First-principles data

| crystal | space group | case | theory | remark | result | experiment |
|---|---|---|---|---|---|---|
| Si₂CGe | P3m1 | (0001) in-plane biaxial strain of +0.5% | GFN1-xTB (tight binding) | - | density of states within about 0.4 eV of the Fermi level 0.100 states/eV per atom; energy relative to the unstrained cell 0.475 meV/atom; mean in-plane stress, positive in tension 0.967 GPa | - |
| ordered Zr₀.₅Ti₀.₅N | C2/m | uniaxial [001] strain of -4.5% | r²SCAN | - | density of states within about 0.4 eV of the Fermi level 0.373 states/eV per atom; energy relative to the unstrained cell 28.77 meV/atom; uniaxial stress, positive in tension -19.10 GPa | - |
| Hf₅WN₆ | P4/mmm | - | WC | - | density of states within about 0.4 eV of the Fermi level 0.371 states/eV per atom | - |
| ordered Hf₀.₅Zr₀.₅N | Pmmn | - | PBE+rVV10L | - | density of states within about 0.4 eV of the Fermi level 0.252 states/eV per atom | - |
| Zn₆SeTe₅ | Cmmm | - | LDA | - | density of states within about 0.4 eV of the Fermi level 0.453 states/eV per atom | - |
| ordered Hf₀.₁₂₅Zr₀.₈₇₅N | C2/m | under biaxial strain of -2.25% in the (001) plane, other dimensions fixed | GGA-PBE | - | density of states within about 0.4 eV of the Fermi level 0.294 states/eV per atom | - |
| ordered Ta₀.₃₇₅Nb₀.₆₂₅P | P3m1 | - | GGA-PBEsol | - | density of states within about 0.4 eV of the Fermi level 0.260 states/eV per atom | - |
| ScRe₆Sn₆ | P6/mmm | - | GGA-PBEsol | - | density of states within about 0.4 eV of the Fermi level 0.881 states/eV per atom | - |
| Pd₃Ni₄ | R3̄m | spin polarisation off | GGA-PBE | doubtful | density of states within about 0.4 eV of the Fermi level 1.964 states/eV per atom | - |
| ordered Si₀.₅Ge₂.₅C | P3m1 | - | LDA | - | density of states within about 0.4 eV of the Fermi level 0.304 states/eV per atom | - |
| Hf₄Co₇Ge₆ | Im3̄m | (001) in-plane biaxial strain of -3% | GGA-PBE | - | density of states within about 0.4 eV of the Fermi level 0.463 states/eV per atom; energy relative to the unstrained cell 27.81 meV/atom; mean in-plane stress, positive in tension -10.88 GPa | - |
| TaVCN | P31m | - | RPBE | - | density of states within about 0.4 eV of the Fermi level 0.622 states/eV per atom | - |
| ZrNb₅N₆ | C2/m | - | GGA-PBE | - | density of states within about 0.4 eV of the Fermi level 0.451 states/eV per atom | - |
| W2MoTaS8 | P3m1 | - | rev-vdW-DF2 | doubtful | density of states within about 0.4 eV of the Fermi level 0.174 states/eV per atom | - |
| La7Ni3 | P63mc | +2% biaxial strain in the (10-10) plane, other dimensions held | WC | - | density of states within about 0.4 eV of the Fermi level 1.212 states/eV per atom | - |
| WMo₂VS₈ | Pmm2 | - | LDA | - | density of states within about 0.4 eV of the Fermi level 0.230 states/eV per atom | - |
| RuCo₂NiSi₈ | R3m | - | GGA-PBE | - | density of states within about 0.4 eV of the Fermi level 0.324 states/eV per atom | - |
| Co₅Ni₃Ge₄ | Pmm2 | - | AM05 | - | density of states within about 0.4 eV of the Fermi level 0.887 states/eV per atom; spin polarisation near the Fermi level -8.08 %; largest spin moment on one atom 0.207 μB | - |
| Pd₇Ge₂Si₂ | P3m1 | at the lattice parameters of Ni₇Ge₂Si₂ | r²SCAN | - | density of states within about 0.4 eV of the Fermi level 0.315 states/eV per atom | - |
| Hf2CrN3 | C2/m | Immm order | r²SCAN | - | density of states within about 0.4 eV of the Fermi level 0.271 states/eV per atom; spin polarisation near the Fermi level -0.55 %; largest spin moment on one atom 2.823 μB | - |
| Ag₉InSnSb | P4mm | - | GGA-PBEsol | - | density of states within about 0.4 eV of the Fermi level 0.309 states/eV per atom | - |
| WTiRh₃Al₇ | P312 | - | GGA-PBEsol | - | density of states within about 0.4 eV of the Fermi level 0.728 states/eV per atom | - |
| CuMnSb | I-4m2 | - | GGA-PBE | - | density of states within about 0.4 eV of the Fermi level 0.376 states/eV per atom; largest spin moment on one atom 3.944 μB | CuMnSb (F-43m): ordered moment = 3.8 μB (single crystal, for Mn, single-crystal neutron diffraction at low temperature) |
| Mo₂CuNiAl₈ | P4/mmm | - | GGA-PBE | - | density of states within about 0.4 eV of the Fermi level 0.196 states/eV per atom | - |
| ordered Hf₀.₅Zr₀.₅VSiGe | Pmm2 | uniaxial [001] strain of -2.25% | GGA-PBE | - | density of states within about 0.4 eV of the Fermi level 0.774 states/eV per atom | - |
| Cu₆AsPO₈ | P23 | - | LDA | doubtful | density of states within about 0.4 eV of the Fermi level 0.165 states/eV per atom | - |
| Co3Ni2Si10 | Immm | +3% biaxial strain in the (001) plane, other dimensions held | GGA-PBEsol | - | density of states within about 0.4 eV of the Fermi level 0.241 states/eV per atom; mean in-plane stress, positive in tension 10.98 GPa | - |
| gamma′-Fe₄C | - | spin polarisation off | GGA-PBEsol | - | density of states within about 0.4 eV of the Fermi level 2.016 states/eV per atom | - |
| ordered Mg₀.₅Cd₁.₅CuO₃ | P3m1 | (0001) in-plane biaxial strain of -0.8% | GGA-PBEsol | - | density of states within about 0.4 eV of the Fermi level 0.312 states/eV per atom; energy relative to the unstrained cell 0.910 meV/atom; mean in-plane stress, positive in tension -1.092 GPa | - |
| Co₂Pd₃Si₁₀ | I4/mmm | - | r²SCAN | - | density of states within about 0.4 eV of the Fermi level 0.218 states/eV per atom | - |
| Ti₂NbVO₈ | Immm | (010) in-plane biaxial strain of -2.4% | GGA-PBE | - | density of states within about 0.4 eV of the Fermi level 0.335 states/eV per atom; spin polarisation near the Fermi level 74.46 %; largest spin moment on one atom 1.621 μB | - |
| Sb₁₀Te₃ | R3̄m | (0001) in-plane biaxial strain of -3% | GGA-PBE | - | density of states within about 0.4 eV of the Fermi level 0.237 states/eV per atom | - |